First-principles data

crystal & space group & case & lab value & functional & remark & result \\
\hline
ordered BiSbSe1.5Te1.5 & Cm & - & - & PET-MAD-S 1.6 (machine-learned potential) & - & shear modulus (Hill average) 14.45 GPa; Young's modulus (Hill average) 36.31 GPa; Poisson's ratio (Hill average) 0.257; longitudinal speed of sound in a polycrystal 2.573 km/s; transverse speed of sound in a polycrystal 1.472 km/s; elastic Debye temperature 153.5 K \\
wurtzite gallium monoarsenide & P63mc & (11-20)-oriented surface, film 6.0 angstroms in thickness & GaAs (cubic, F-43m): electron affinity = 4.07 eV & PBE+D3 & - & electron affinity 4.46 eV \\
InO3Sc & P63/mmc & - & - & DFT (LDA) & doubtful: it includes the strain energy of another functional's geometry & energy of formation -2.78 eV per atom \\
scandium orthoaluminate (ScAlO3) & C2/m & (001)-oriented surface, film 6.4 angstroms in thickness & - & RPBE & - & ionization potential 6.02 eV \\
ordered Hf0.5Zr0.5C & P4/mmm & - & - & DFT-PBE & - & volume 12.8 Å³ per atom \\
SbScSe2Te & R3m & free-standing 2D crystal, 1 ML & - & PBE+D3(BJ) & - & mean electron mass 0.12 electron masses \\
rutile (titanium(IV) oxide) & - & - & formation enthalpy = -219 kcal/mol (rutile, 298 K) & SevenNet-l3i5+D3(BJ) (machine-learned potential) & - & energy of formation -3.05 eV per atom \\
scandium monosulphide (ScS) & - & film, in (001) orientation,, ~8 Å thick, outermost Sc replaced by Sn & - & DFT (LDA) & - & density of states within about 0.2 eV of the Fermi level 0.426 states/eV per atom \\
zinc blende tin monocarbide & - & - & - & DFT-r2SCAN & - & lattice constant a 5.051 Å; density 6.738 g/cm³; mean distance to the nearest neighbour 2.187 Å; shortest distance between two atoms other than H 2.187 Å \\
AlCHfNb & P-3m1 & C-site B (next to 6 Hf), substitution level 1/8 & - & DFT-r2SCAN & - & density of states within about 0.4 eV of the Fermi level 0.352 states/eV per atom \\
ordered Hf0.5Zr0.5 & P-6m2 & (11-20)-oriented surface, film 9.5 angstroms in thickness & - & DFT-r2SCAN & doubtful: it includes the strain energy of another functional's geometry & surface energy 1.85 J/m² \\
ClO3Rb & R3m & (11-20)-oriented surface, film 6.1 angstroms in thickness & - & HSE06@PBE & - & electron affinity 0.90 eV \\
NbO8TaTiV & Cm & - & - & DFT-r2SCAN & - & net moment 0.21 μB per atom \\
bismuth oxyselenide (Bi2O2Se) & I4/mmm & (101)-oriented surface, film 7.4 angstroms in thickness & - & PBE+D3(BJ) & doubtful: it includes the strain energy of another functional's geometry & surface energy 0.81 J/m² \\
Al2InO6Sc & R3 & - & - & HSE03 & doubtful: it includes the strain energy of another functional's geometry & energy of mixing from InAlO3 and ScAlO3 in the R3c structure 3.379 meV/atom \\
ordered Sn0.25Si0.25Ge0.5 & Cm & - & - & DFT-PBE & - & energy of formation 0.06 eV per atom \\
LiGaSe2 & Cm & - & LiGaSe2 (Pna21): volume = 22.98 Å³/atom (diffraction) & DFT-PBE & - & volume 24.1 Å³ per atom \\
A-type yttrium sesquioxide & - & - & Y2O3 (Ia-3): optical gap = 5.61 eV (polycrystal, Tauc analysis of the UV absorption edge) & DFT-r2SCAN & - & theoretical band gap 4.66 eV \\
ZrSnSTe2Se & - & sheet & - & DFT (LDA) & - & mean distance to the nearest neighbour 2.661 Å; height between the outermost atoms 3.711 Å; lattice constant a 3.736 Å; lattice constant b 6.767 Å; mean distance from Se to its 3 nearest neighbours 2.712 Å; mean distance from Te to its 3 nearest neighbours 2.900 Å \\
SbTi2 & I4/mmm & (001)-oriented surface, film 7.4 angstroms in thickness & - & DFT-PBE & - & surface energy 0.94 J/m² \\
ordered W0.25Mo0.75S0.25Te1.75 & Pm & - & - & PBE+D3(BJ) & - & lattice constant a 6.295 Å; lattice constant b 3.409 Å; lattice constant c 13.38 Å \\
ordered Sn0.5Si0.5O2 & C2221 & - & - & HSE06@PBE & - & theoretical smallest direct gap 4.736 eV \\
carborundum (SiC) & P3m1 & C-site B (site 4 of 5), substitution level 1/20 & undoped SiC (phase not stated): band gap = 2.86 eV (indirect) & DFT-PBEsol & - & theoretical widest gap near the Fermi level 1.127 eV; theoretical gap between filled and empty levels 0.000 eV \\
AlAsN2O & Cc & Sn substituting for Al, 1 in 6 & - & PET-OMat-S (machine-learned potential) & - & substitution energy 4.57 eV \\